DFT results

We ran MACE-MPA-0 (machine-learned potential) on Sc2GeS4 (C2/m, monoclinic) and found that its mean atomic volume is 21.8 Å³/atom. We ran TPSS on RhPbO3 (P63/mmc, hexagonal) (on the lattice of BaRhO3) and found that its reflectance R at λ = 589 nm is 23.26 %, its refractive index at 589 nm is 2.619, its extinction coefficient k at 589 nm is 0.745 and its refractive index at 193 nm is 1.330. When IrHf (P4/mmm, tetragonal) (on the lattice of NbIr) is calculated with PET-OMat-S (machine-learned potential), the polycrystalline shear modulus in the Voigt-Reuss-Hill approximation is 73.57 GPa, the modulus of elasticity (Hill average) is 202.6 GPa, the second-order elastic constant C11 is 446.1 GPa, the second-order elastic constant C12 is 163.8 GPa, the second-order elastic constant C13 is 204.6 GPa and the second-order elastic constant C33 is 435.7 GPa. When Mo2SSeTe2 (P3m1, trigonal) is calculated with RPA@r2SCAN, the formation enthalpy is -0.56 eV per atom. We ran DFT-r2SCAN on GaAl5P5As (P1, triclinic) and found that its hole effective mass (harmonic mean over directions) is 0.325 m_e. Experimentally, TaN (P6/mmm) at ambient pressure has a volume of 11.28 Å³/atom (diffraction). We ran optB88-vdW on δ-TaN (at 7.5 GPa) and found that its mean atomic volume is 10.6 Å³/atom. We ran SevenNet-0 (machine-learned potential) on Fe9Co2Pd (P4/mmm) and found that its polycrystalline shear modulus in the Voigt-Reuss-Hill approximation is 34.45 GPa, its modulus of elasticity (Hill average) is 98.63 GPa, its second-order elastic constant C11 is 321.3 GPa, its second-order elastic constant C12 is 157.8 GPa, its second-order elastic constant C13 is 238.2 GPa and its second-order elastic constant C33 is 254.5 GPa. We ran DFT-r2SCAN on SrCuCl4 (I4/mcm) and found that its mean atomic volume is 25.0 Å³/atom. We ran DFT-PBEsol on ZnRu4Nb3 (R-3m, rhombohedral) and found that its second-order elastic constant C33 is 387.4 GPa, its second-order elastic constant C44 is 89.68 GPa, its Poisson's ratio (Voigt–Reuss–Hill average) is 0.331, its longitudinal wave velocity of the polycrystalline aggregate is 6.002 km/s, its S-wave velocity of the polycrystalline material is 3.018 km/s and its θD from the mean sound velocity is 409.8 K. When C4H16Cl4FeN2 (P21/c) (at 2 GPa) is calculated with r2SCAN+rVV10, the calculated band gap Eg is 0.92 eV. When Hf3Pd2Al3 (P-62m) is calculated with PET-MAD-S 1.6 (machine-learned potential), the formation enthalpy is -0.58 eV per atom. When ZnSc2SnO6 (R3) is calculated with rigid-ion Morse (force field), the bulk modulus B0 is 174 GPa. When Rh2SrSiGe (Fmm2, orthorhombic) (Fmm2 order) is calculated with DFT-HSE06 (remark: doubtful: it includes the strain energy of another functional's geometry), the relative energy vs. I4mm ordering is -0.537 meV/atom. We ran EAM (force field) on Pd2Pt2Co (I4/mmm, tetragonal) (at 15 GPa) and found that its mean atomic volume is 13.2 Å³/atom. We ran PBEsol+DMFT on AuRhCr (P4/nmm, tetragonal) (remark: not the ground state) and found that its calculated band gap Eg is 0.00 eV. When AuAlTi2O6 (P4/mmm) (at 3 GPa) is calculated with DFT-HSE06, the mean atomic volume is 10.7 Å³/atom.